DFT results

According to DFT-HSE06, orthorhombic AlSiO2(AsO4) (#19) has a calculated direct band gap of 6.46 eV.
According to the study of adsorption in HSE06 (starting from r2SCAN's structures), the (001) surface of tetragonal Ni6Pd5Ge6 (#139) has an adsorption energy E_ads of CO calculated with the HSE06 hybrid functional of -0.04 eV.
According to DFT-r2SCAN, T2-molybdenum borosilicide has a net magnetization of 0.0 μB per atom.
According to r2SCAN+rVV10, tetragonal BaB2S (#123) has a formation energy from the elements of -1.2 eV/atom.
At the DFT-r2SCAN level, the dilute limit of Cu doping in monoclinic W5Mo7 (#10) shows a ΔH_sol(Cu) of 1.20 eV, a Cu solution enthalpy at saturation of 1.20 eV, a Cu solute misfit volume ΔV of -3.2 Å³ and a solution enthalpy difference (at saturation minus from the element) of 0.00 eV.
At the DFT-HSE06 level, hexagonal GeSb4Te7 (P-3m1) shows a calculated direct band gap of 0.59 eV and a bandgap calculated with spin–orbit coupling (SOC) of 0.15 eV. Experiment gives GeSb4Te7 (amorphous) an optical gap of 0.5 eV (film, optical transmission).
According to DFT-r2SCAN, tetragonal TiTa2W5In (#129) has a formation energy from the elements of -0.1 eV/atom.
According to DFT-HSE06, monoclinic Ag2In2SiS6 (#9) has a calculated band gap of 2.1 eV. As measured, it has a band gap of 2.41 eV (monoclinic).
At the r2SCAN+rVV10 level, triclinic LiV7(NH3)Se14 (#1) shows an energy per unit area required to peel a layer from the bulk of 10.0 meV/Å².
According to DFT-r2SCAN, the (0001) surface of rhombohedral Ga13Al14Ge2As27 (#146) (remark: may be polar) has a specific surface energy of 1.1 J/m².
According to DFT-r2SCAN, B33 HfPt has an average volume per atom of 19 Å³/atom. In experiments on HfPt (Pm-3m), the volume is 16.85 Å³/atom (diffraction).
At the DFT-r2SCAN level, orthorhombic YAu3 (#63) shows a B_0 of 115 GPa.
At the r2SCAN+rVV10 level, orthorhombic Rb2MgP2S6 (#58) shows a net magnetization of 0.0 μB per atom.
According to HSEsol, CaAg16In15Se16S15At (P1) has a formation energy from the elements of -0.6 eV/atom.
According to DFT-r2SCAN, MnIr2 (I4/mmm) has a shear elastic modulus of 164 GPa and an elastic modulus of 397 GPa.
According to DFT-r2SCAN, triclinic zinc metavanadate (#2) has an average volume per atom of 11 Å³/atom. In experiments on ZnV2O6 (C2), the volume is 11.07 Å³/atom (diffraction).